barium zincate (BaZnO$_2$) [#63], (001)-plane biaxial strain: -0.5% | PET-OMAD-S (machine-learned potential) | elastic strain energy: 0.545 meV per atom | avg. in-plane stress (+ = tension): -1.141 GPa
N2 Ta1 Ti1 [#164] | optB88-vdW (remark: without LO-TO splitting) | top zone-centre optical mode: 511 cm^-1
bismuth sulfobromide (BiSBr) [#156] | r2SCAN+D3(BJ) (remark: without LO-TO splitting) | top zone-centre optical mode: 258 cm^-1 [experimental value: BiSBr (Pnma): highest zone-centre phonon = 286.7 cm⁻¹ (Raman spectroscopy)]
P1 Ru2 Si1 Y1 [#107] | HSE06 hybrid DFT | E$_f$: -1.24 eV/atom